First-principles data

When Ge1 Ni1 Pd1 Si1 [Pm] is calculated with DFT (PBEsol), the formation energy is -0.47 eV/atom.
When D023 ZrAl3 [I4/mmm] is calculated with DFT (PBE) (remark: doubtful: it includes the strain energy of another functional's geometry), the formation energy is -0.49 eV/atom. In experiments on ZrAl3 (I4/mmm), the formation enthalpy is -196 kJ/mol, or -0.5079 eV/atom (Knudsen effusion).
We ran MACE-MPA-0 (machine-learned potential) on Al3 In1 O6 [Cm] (remark: without LO-TO splitting) and found that its highest zone-center phonon is 799 cm-1.
When niningerite (MgS) is calculated with DFT (PBEsol), the static dielectric constant is 14.6. Measurements on it find a static permittivity of 11 (rock salt).
When Hf2 Nb1 O8 Ti1 [C2/m] is calculated with DFT (PBEsol), the largest spin moment on one atom is 0.492 μB.
When Ge4 Ni1 Pt3 Ti4 [R3m] is calculated with DFT-LDA, the hole mass (harmonic mean over directions) is 0.794 m_e.
We ran DFT (PBEsol) on Pt1 Ti4 Zn1 [C2/m] (on the lattice of Zr4PtZn) and found that its density of states within about 0.2 eV of the Fermi level is 0.955 states/eV per atom.
When MoWSSe3 [P3m1] is calculated with rev-vdW-DF2 (remark: doubtful), the electron effective mass is 0.57 m_e.